First-principles data

At the DFT-PBEsol level, CaRh2P2 in I4/mmm, no. 139 shows a volumetric mass density of 6.686 g/cm3, a mean nearest-neighbour distance of 2.450 Å, a cell parameter a of 3.982 Å, a c lattice constant of 9.645 Å and a mean distance d_avg of the 20 nearest atoms from the Ca site of 3.231 Å. Experiment gives CaRh2P2 (I4/mmm) a = 4.018, c = 9.655 Å (ThCr2Si2-type collapsed tetragonal, single crystal, X-ray diffraction).

According to DFT-PBEsol, GaInN2 in P3m1 has a volumetric mass density of 6.608 g/cm3, a mean nearest-neighbour distance of 1.993 Å, a cell parameter a of 3.351 Å, a c lattice constant of 5.493 Å and a mean distance d_avg of the 4 nearest atoms from the In site of 2.115 Å.

At the DFT-PBEsol level, ScYGaN3 in P3m1, no. 156 shows a volumetric mass density of 5.870 g/cm3, a mean nearest-neighbour distance of 2.237 Å, a cell parameter a of 3.231 Å, a c lattice constant of 7.686 Å and a mean distance d_avg of the 6 nearest atoms from the Y site of 2.345 Å.

At the DFT-PBEsol level, rocksalt CaSe (under biaxial strain of -2% in the (001) plane) shows a volumetric mass density of 4.050 g/cm3, a mean nearest-neighbour distance of 2.875 Å, a shortest Se–X distance (X in the first shell) of 2.875 Å, a maximum distance from Se to its first-shell neighbors of 2.953 Å and a strain along the (001) plane normal of 0.650 %. In experiments on unstrained CaSe (Fm-3m), the density is 3.82 g/cm³.

According to DFT-PBEsol, KLaO2 in R-3m, no. 166 has a volumetric mass density of 4.788 g/cm3, a mean nearest-neighbour distance of 2.543 Å, a cell parameter a of 3.690 Å, a c lattice constant of 18.53 Å and a mean distance d_avg of the 6 nearest atoms from the O site of 2.647 Å. In experiments on it, the density is 4.72 g/cm³ (α-NaFeO2 type, X-ray density) and a = 3.7, c = 18.71 Å (α-NaFeO2 type, X-ray powder diffraction).

According to DFT-PBEsol, Mg6BiSb3 in Cm, no. 8 has a volumetric mass density of 4.558 g/cm3, a mean nearest-neighbour distance of 2.881 Å, a cell parameter a of 16.47 Å, a unit-cell edge length b of 4.583 Å, a c lattice constant of 7.923 Å and a conventional unit-cell parameter β of 118.7 degrees.

According to DFT-PBEsol, Pd2ZrSi2 in I4/mmm, no. 139 has a volumetric mass density of 7.691 g/cm3, a mean nearest-neighbour distance of 2.470 Å, a cell parameter a of 3.906 Å, a c lattice constant of 10.20 Å and a mean distance d_avg of the 4 nearest atoms from the Pd site of 2.411 Å.

According to DFT-r2SCAN, AlIn3 in I4/mmm, no. 139 has a volumetric mass density of 6.420 g/cm3, a mean nearest-neighbour distance of 3.183 Å, a cell parameter a of 4.781 Å, a c lattice constant of 8.406 Å, a mean separation ⟨d⟩ between indium and its 12 closest neighbors of 3.249 Å and a mean separation ⟨d⟩ between aluminum and its 12 closest neighbors of 3.249 Å.

According to DFT-PBEsol, zinc-blende CdSe in F-43m (+1% biaxial strain in the (001) plane) has a volumetric mass density of 5.620 g/cm3, a mean nearest-neighbour distance of 2.639 Å, a shortest Se–X distance (X in the first shell) of 2.639 Å, a maximum distance from Se to its first-shell neighbors of 2.639 Å and a strain along the (001) plane normal of -1.439 %. In the lab, unstrained CdSe (zincblende, F-43m) shows a density of 5.74 g/cm³ (300 K).

At the DFT-PBEsol level, NbRu2Ti in Fm-3m, no. 225 shows a volumetric mass density of 9.620 g/cm3, a mean nearest-neighbour distance of 2.679 Å, a cell parameter a of 6.187 Å and a mean distance d_avg of the 8 nearest atoms from the Ti site of 2.679 Å.

According to DFT-PBEsol, TiRu2Ta in P4/mmm, no. 123 has a volumetric mass density of 12.06 g/cm3, a mean nearest-neighbour distance of 2.681 Å, a cell parameter a of 4.369 Å, a c lattice constant of 3.109 Å and a mean distance d_avg of the 8 nearest atoms from the Ta site of 2.681 Å.

At the DFT-PBEsol level, ZrVGe2 in P4/mmm, no. 123 shows a volumetric mass density of 6.732 g/cm3, a mean nearest-neighbour distance of 2.598 Å, a cell parameter a of 3.694 Å, a c lattice constant of 5.195 Å and a mean distance d_avg of the 6 nearest atoms from the Ge site of 2.607 Å.

According to DFT-PBEsol, cubic perovskite LiBaF3 (+1% uniaxial strain parallel to [001]) has a volumetric mass density of 5.376 g/cm3, a mean nearest-neighbour distance of 2.141 Å, a shortest F–X distance (X in the first shell) of 1.972 Å, a maximum distance from F to its first-shell neighbors of 1.997 Å and a ⟨ε⊥⟩ of -0.252 %. When unstrained LiBaF3 (Pm-3m) is measured, the density is 5.24 g/cm³ (single crystal).

According to DFT-PBEsol, Y3Mg2Tl in P-3m1, no. 164 has a volumetric mass density of 5.503 g/cm3, a mean nearest-neighbour distance of 3.170 Å, a cell parameter a of 5.289 Å, a c lattice constant of 6.474 Å, a mean separation ⟨d⟩ between thallium and its 8 closest neighbors of 3.236 Å and a mean separation ⟨d⟩ between magnesium and its 8 closest neighbors of 3.241 Å.

At the DFT-r2SCAN level, α-Sn (under biaxial strain of -1% in the (001) plane) shows a volumetric mass density of 5.626 g/cm3, a mean nearest-neighbour distance of 2.834 Å, a shortest Sn–X distance (X in the first shell) of 2.834 Å, a maximum distance from Sn to its first-shell neighbors of 2.834 Å and a strain along the (001) plane normal of 0.933 %. In experiments on unstrained Sn (grey, diamond, Fd-3m), the density is 5.75 g/cm³ (298 K).

At the DFT-PBEsol level, NaCl-type ScSb (under biaxial strain of +0.5% in the (110) plane) shows a volumetric mass density of 5.631 g/cm3, a mean nearest-neighbour distance of 2.903 Å, a shortest Sc–X distance (X in the first shell) of 2.903 Å, a maximum distance from Sc to its first-shell neighbors of 2.916 Å and a strain along the (110) plane normal of -0.396 %.

According to DFT-r2SCAN, SnZnO2 in I-42d, no. 122 has a volumetric mass density of 5.862 g/cm3, a mean nearest-neighbour distance of 2.079 Å, a cell parameter a of 5.050 Å, a c lattice constant of 9.600 Å and a mean distance d_avg of the 4 nearest atoms from the Sn site of 2.336 Å.

At the DFT-PBEsol level, TaMo in Pm-3m (1 + 1 superlattice) shows a volumetric mass density of 14.10 g/cm3, a mean nearest-neighbour distance of 2.767 Å, a cell parameter a of 3.195 Å, a mean separation ⟨d⟩ between molybdenum and its 8 closest neighbors of 2.767 Å and a mean separation ⟨d⟩ between tantalum and its 8 closest neighbors of 2.767 Å.

According to DFT-PBEsol, NaGe2 in P-3m1 has a volumetric mass density of 4.001 g/cm3, a mean nearest-neighbour distance of 2.684 Å, a cell parameter a of 4.005 Å, a c lattice constant of 5.027 Å and a mean distance d_avg of the 6 nearest atoms from the Na site of 3.108 Å.

At the DFT-r2SCAN level, InSbNAs in P3m1 shows a volumetric mass density of 5.971 g/cm3, a mean nearest-neighbour distance of 2.346 Å, a cell parameter a of 4.125 Å, a c lattice constant of 6.143 Å and a mean distance d_avg of the 3 nearest atoms from the Sb site of 2.397 Å.

According to DFT-PBEsol, InBP2 in R3m, no. 160 has a volumetric mass density of 4.361 g/cm3, a mean nearest-neighbour distance of 2.118 Å, a cell parameter a of 3.627 Å, a c lattice constant of 18.80 Å and a mean distance d_avg of the 4 nearest atoms from the In site of 2.451 Å.

According to DFT-PBEsol, ZrNbSi in P3m1, no. 156 has a volumetric mass density of 6.235 g/cm3, a mean nearest-neighbour distance of 2.560 Å, a cell parameter a of 3.426 Å, a c lattice constant of 5.561 Å and a mean distance d_avg of the 6 nearest atoms from the Zr site of 2.825 Å.

According to DFT-PBEsol, pyrite FeS2 in Pa-3 has a volumetric mass density of 5.266 g/cm3, a mean nearest-neighbour distance of 2.192 Å, a cell parameter a of 5.329 Å and a mean distance d_avg of the 6 nearest atoms from the Fe site of 2.222 Å. In the lab, it shows a density of 5 g/cm³ (298 K) and a = 5.409 Å (pyrite).

At the DFT-PBEsol level, NbWSi4 in P4/mmm, no. 123 shows a volumetric mass density of 7.761 g/cm3, a mean nearest-neighbour distance of 2.634 Å, a cell parameter a of 3.224 Å, a c lattice constant of 8.010 Å and a mean distance d_avg of the 10 nearest atoms from the Nb site of 2.665 Å.

At the DFT-PBEsol level, NbRuNiAl in P4mm, no. 99 shows a volumetric mass density of 8.456 g/cm3, a mean nearest-neighbour distance of 2.563 Å, a cell parameter a of 2.966 Å, a c lattice constant of 6.245 Å and a mean distance d_avg of the 14 nearest atoms from the Nb site of 2.828 Å.

At the DFT-PBEsol level, ZrHfN2 in R-3m, no. 166 shows a volumetric mass density of 10.68 g/cm3, a mean nearest-neighbour distance of 2.246 Å, a cell parameter a of 3.192 Å, a c lattice constant of 15.74 Å and a mean distance d_avg of the 6 nearest atoms from the Hf site of 2.230 Å.

At the DFT-PBEsol level, stannite-type Cu2ZnGeTe4 shows a volumetric mass density of 6.042 g/cm3, a mean nearest-neighbour distance of 2.558 Å, a cell parameter a of 5.994 Å, a c lattice constant of 11.86 Å and a mean distance d_avg of the 4 nearest atoms from the Te site of 2.588 Å. Experimentally, it has a density of 6.067 g/cm³ (stannite, 300 K, X-ray) and a = 5.999, c = 11.918 Å (powder X-ray diffraction).

According to DFT-r2SCAN, rock-salt NaBr in Fm-3m (-1% biaxial strain in the (110) plane) has a volumetric mass density of 3.319 g/cm3, a mean nearest-neighbour distance of 2.936 Å, a shortest Br–X distance (X in the first shell) of 2.936 Å, a maximum distance from Br to its first-shell neighbors of 2.961 Å and a strain along the (110) plane normal of 0.648 %. As measured, unstrained NaBr (rock salt, Fm-3m) has a density of 3.205 g/cm³ (295 K, X-ray density).

According to DFT-PBEsol, half-Heusler LiGaSi has a volumetric mass density of 3.492 g/cm3, a mean nearest-neighbour distance of 2.529 Å, a cell parameter a of 5.841 Å and a mean distance d_avg of the 4 nearest atoms from the Ga site of 2.529 Å. Experimentally, LiGaSi (F-43m) has a = 6.091 Å (diffraction).

At the DFT-PBEsol level, Na4H3I in Pm-3m, no. 221 shows a volumetric mass density of 2.070 g/cm3, a mean nearest-neighbour distance of 2.813 Å, a cell parameter a of 5.625 Å, a mean separation ⟨d⟩ between iodine and its 6 closest neighbors of 2.813 Å and a mean separation ⟨d⟩ between hydrogen and its 6 closest neighbors of 2.813 Å.

According to DFT-PBEsol, Ba2Si in Pnma has a volumetric mass density of 4.606 g/cm3, a mean nearest-neighbour distance of 3.274 Å, a cell parameter a of 8.294 Å, a unit-cell edge length b of 5.278 Å, a c lattice constant of 9.972 Å and a mean first-shell distance at the Ba site of 3.377 Å. Experimentally, Ba2Si (Pnma) has a = 8.43, b = 5.4, c = 9.88 Å (diffraction, on the paper's own axes).

At the DFT-PBEsol level, Ag3Ga in P-3m1 shows a volumetric mass density of 9.871 g/cm3, a mean nearest-neighbour distance of 2.801 Å, a cell parameter a of 2.897 Å, a c lattice constant of 9.103 Å and a mean distance d_avg of the 12 nearest atoms from the Ga site of 2.837 Å.